Computed values

Compound & Space group & System & expt. & Theory & Result \\
\hline
MnCo$_5$ & #65 & - & - & WC & density of states within about 0.2 eV of the Fermi energy 1.570 states/eV per atom; spin polarization near E$_F$ -0.32 %; largest local spin magnetic moment μ$_{spin}$ 2.163 μ_B \\
Cu2Ni3Sn2 & C2/m & - & - & DFT-HSE06 & density of states within about 0.2 eV of the Fermi energy 0.316 states/eV per atom \\
Nb$_2$WMo$_4$ & #42 & at 6 GPa & - & DFT (LDA) & density of states within about 0.2 eV of the Fermi energy 0.548 states/eV per atom \\
MnPd3Au4 & Immm & - & - & BEEF-vdW & density of states within about 0.2 eV of the Fermi energy 0.357 states/eV per atom; spin polarization near E$_F$ -27.92 %; largest local spin magnetic moment μ$_{spin}$ 4.077 μ_B \\
L10 FePt & - & +1.5% shear strain between [110] and [001] & FePt (P4/mmm): ordered moment 2.8 μB (for Fe, by neutron diffraction, on a bulk sample) & r2SCAN+SOC & density of states within about 0.2 eV of the Fermi energy 0.623 states/eV per atom; largest local spin magnetic moment μ$_{spin}$ 3.237 μ_B; magnitude of the largest atomic orbital magnetic moment 0.064 μ_B \\
Ba$_2$PtCu & #160 & -2.25% biaxial strain in the (0001) plane, other dimensions held & - & optB88-vdW & density of states within about 0.2 eV of the Fermi energy 0.930 states/eV per atom; Fermi-surface average of v$_F$ 2.991 10⁵ m/s; E(ε) − E(0) 9.443 meV atom⁻¹; average in-plane normal stress (+ tensile, − compressive) -1.830 GPa \\
Ag5PdAl & P1 & at 16 GPa & - & DFT-r2SCAN & density of states within about 0.2 eV of the Fermi energy 0.272 states/eV per atom \\
KCrOsO$_6$ & #149 & - & - & DFT-PBEsol & density of states within about 0.2 eV of the Fermi energy 0.611 states/eV per atom; spin polarization near E$_F$ 6.65 %; largest local spin magnetic moment μ$_{spin}$ 1.156 μ_B \\